First-principles data

We ran MACE-MPA-0 (machine-learned potential) on a substitutional S impurity at the Se site (S_Se) (site 2 of 2) in Ge3Se2Te (P3m1, no. 156) (1 out of 8) (remark: doubtful: it includes the strain energy of another functional's geometry) and found that its substitution energy is 0.07 eV. When Pb substituting for In in InGa3PAs3 (R3m) (1 in 4) is calculated with MS0 (remark: doubtful: it includes the strain energy of another functional's geometry), the substitution energy is 1.47 eV. When CoNi3Cu2 (P4mm) is calculated with PBEsol, the energy of formation is 0.05 eV/atom. When the (010) surface of Mg2ZrIr3 (Cmmm) (6.7 Å film) is calculated with HSE06 (remark: doubtful), the density of states within about 0.2 eV of the Fermi level is 0.442 states/eV per atom. When Nb4WGe3 (I4/mcm, no. 140) is calculated with r²SCAN+SOC, the density of states within about 0.4 eV of the Fermi level is 0.522 states/eV per atom. When a (010) slab of In2AlF6 (C2/m, no. 12) (thickness t = 7.2 Å) is calculated with PBEsol, the surface energy is 0.20 J/m2. We ran r2SCAN on neutral antisite Mg on the Ca sublattice (Mg_Ca) (next to 3 Ag, 6 Ca and 5 Mg) in Ca3Mg2Ag (C2/m, no. 12) (supercell of 36 atoms) and found that its density of states within about 0.4 eV of the Fermi level is 0.709 states/eV per atom. We ran SG4 on a (11-20) slab of AlB3As4 (R3m, no. 160) (thickness t = 7.0 Å) and found that its ionization energy is 5.00 eV. When a (100) slab of Hf2Zr2CN (Cmmm, no. 65) (thickness t = 11.3 Å) is calculated with PET-OMat-S (machine-learned potential), the surface energy is 1.72 J/m2. When a neutral vacancy on the Te sublattice (V_Te) (site 5 of 6) in WMo3S2Te6 (Cm, no. 8) (supercell of 24 atoms) is calculated with revTPSS (remark: doubtful), the net spin moment of the cell is 0.220 μB and the largest spin moment on one atom is 0.082 μB. When a neutral vacancy on the C sublattice (V_C) (next to 5 Hf and 1 Nb) in Hf3NbC4 (Cmmm, no. 65) (supercell size: 32 atoms, reference: pure elements) is calculated with r2SCAN, the defect formation energy is 1.54 eV. When Ag2CdSiSe2Te2 (C2) is calculated with r2SCAN, the lattice constant a is 13.67 Å, the lattice constant b is 6.082 Å, the lattice constant c is 6.042 Å and the β of the conventional cell is 114.9 °. When the (100) surface of Ru5Ir4 (I4/mmm) (12.1 Å film) is calculated with HSE06 (remark: doubtful: it includes the strain energy of another functional's geometry), the surface energy is 3.36 J/m2. We ran r2SCAN on a (100) slab of GdInO3 (gadolinium indate) (Pnma, no. 62) (thickness t = 8.8 Å) and found that its net moment is 1.40 μB/atom. When Pd3Cu (P63/mmc, no. 194) is calculated with r2SCAN, the lattice constant a is 5.403 Å, the lattice constant c is 4.482 Å, the density is 11.22 g/cm³, the mean distance to the nearest neighbour is 2.681 Å and the shortest distance between two atoms is 2.674 Å. When WRu2Ir (Cmcm, no. 63) is calculated with SCAN+rVV10, the density of states within about 0.4 eV of the Fermi level is 0.613 states/eV per atom. When Re substituting for Ag in AgAlTe2 (I-42d) (1 in 8) is calculated with HSE06, the substitution energy is 4.64 eV. When BaSrY2F10 (C2/m, no. 12) is calculated with PET-MAD-S 1.6 (machine-learned potential), the volume is 20.5 Å³/atom. When NiAu4 (I4/m) is calculated with LDA (remark: doubtful: it includes the strain energy of another functional's geometry), the energy of formation is 0.08 eV/atom. When a (101) slab of PdAgSn4 (P4/mmm, no. 123) (thickness t = 15.1 Å) is calculated with HISS, the work function is 4.33 eV. We ran r2SCAN on Pb substituting for Au in K2AuP (Cmcm) (1 in 8) (remark: doubtful) and found that its substitution energy is 1.75 eV. We ran r2SCAN on a (110) slab of Y8Zn2In (C2/m, no. 12) (thickness t = 9.6 Å) and found that its work function is 2.88 eV. When ZrNb2MoB4 (C2/m, no. 12) is calculated with PBEsol, the volume is 12.2 Å³/atom. When a substitutional Sn impurity at the Rh site (Sn_Rh) in CsCl-type RhIn (1 out of 16) is calculated with HSE06, the density of states within about 0.4 eV of the Fermi level is 0.404 states/eV per atom. We ran r²SCAN-L on a neutral vacancy on the Sb sublattice (V_Sb) in Ca5Zn2Sb (Fmmm, no. 69) (supercell of 32 atoms) and found that its density of states within about 0.4 eV of the Fermi level is 0.873 states/eV per atom. When PdPt3Au2Zn2 (I4mm) is calculated with r2SCAN, the volume is 15.2 Å³/atom. When La2PtCuGe4 (C2) is calculated with AM05, the density of states within about 0.4 eV of the Fermi level is 0.357 states/eV per atom. When a neutral Au-on-Y antisite in Y2Pt3AuAl4 (P-4m2) (30-atom cell, from the pure elements) is calculated with PBEsol, the defect formation energy is 3.16 eV. We ran MVS on the (11-20) surface of V4ZnGeC2 (P-6m2) (7.3 Å film) and found that its density of states within about 0.2 eV of the Fermi level is 0.782 states/eV per atom. When YMnNi4 (F-43m) is calculated with r2SCAN, the lattice constant a is 6.888 Å. Experimentally, YMnNi4 (F-43m) has a = 6.972 Å (polycrystal, Debye-Scherrer X-ray diffraction). When a neutral vacancy on the Sr sublattice (V_Sr) in Sr2Pd6BSi (C2/m, no. 12) (supercell of 30 atoms) is calculated with BEEF-vdW, the density of states within about 0.4 eV of the Fermi level is 0.401 states/eV per atom. When a (001) slab of CoGeTe (Pbca, no. 61) (thickness t = 11.0 Å) is calculated with MACE-MPA-0 (machine-learned potential), the surface energy is 0.43 J/m2.